1. CuAlCl2Br2 (No. 8), [010] axis strained uniaxially by +2%: DFT (LDA) atomic volume 22.1 Å3/atom
2. GeAs2S2Te2 (Imm2): DFT-PBEsol atomic volume 23.8 Å3/atom
3. TiSiO4 (I41md): MACE-MPA-0+D3(BJ) (machine-learned potential) atomic volume 9.1 Å3/atom
4. Pb2HfNbO6 (No. 99), at 10 GPa: DFT-PBE atomic volume 13.3 Å3/atom
5. WMo2Si6 (No. 21), [010] axis strained uniaxially by -1.5%: PET-OMAD-S (machine-learned potential) atomic volume 13.1 Å3/atom
6. Fe3Ga3N4Cl4 (No. 44), +1.6% equibiaxial strain in (001): MACE-MPA-0 (machine-learned potential) atomic volume 15.4 Å3/atom
7. BaBi2 (No. 63): PET-OMat-S (machine-learned potential) atomic volume 38.5 Å3/atom
8. B2 CoGa: DFT-PBEsol atomic volume 11.6 Å3/atom; vs experiment: volume 11.98 Å³/atom (diffraction)
9. BAlAsSb (No. 156): DFT-PBEsol atomic volume 20.8 Å3/atom
10. SnSiC2 (P-4m2), +1% biaxial strain in the (100) plane: PET-OMat-S (machine-learned potential) atomic volume 13.4 Å3/atom
11. MnCo (No. 221), +3% equibiaxial strain in (111): SCAN atomic volume 11.9 Å3/atom
12. MoCrGe2S2 (No. 10), +3% equibiaxial strain in (001): PET-OMat-S (machine-learned potential) atomic volume 18.2 Å3/atom